DFT results

Compound & Symmetry & System & Theory & Result & measured \\
\hline
SnGe4Si & No. 156 & Sb_Si center, 1 in every 4 substituted & PBE+D3 & theoretical gap between filled and empty levels 0.000 eV & - \\
LiGaAsI & No. 160 & (11-20)-oriented surface, 8.3-Å-thick slab & PBE+D3 & ionization potential 5.09 eV & - \\
Si3H & - & sheet, with Br for the outermost H & DFT-PBEsol & electron affinity 4.54 eV & - \\
PtCuAl3 & P3m1 & (11-20) surface, 8.5 Å film & DFT-PBE & work function 4.64 eV & - \\
V3B2 & No. 127 & (100)-oriented surface, 8.6-Å-thick slab & DFT-PBE & work function 4.13 eV & - \\
NiAl & No. 166 & (11-20)-oriented surface, 6.8-Å-thick slab & PET-OMat-S (machine-learned potential) & surface energy 1.63 J/m2 & - \\
Mg4PBr5 & P-62m & - & CHGNet 0.3.0 (machine-learned potential) & volume 28.7 Å³/atom & - \\
rhombohedral Bi2Se3 & No. 166 & freestanding sheet, layer count 2 & LDA (VWN) & theoretical smallest direct gap 0.453 eV & Bi2Se3 (tetradymite-type, 2 quintuple layers, R-3m): optical gap = 0.8 eV (few layers, film, 2 layers, optical absorption) \\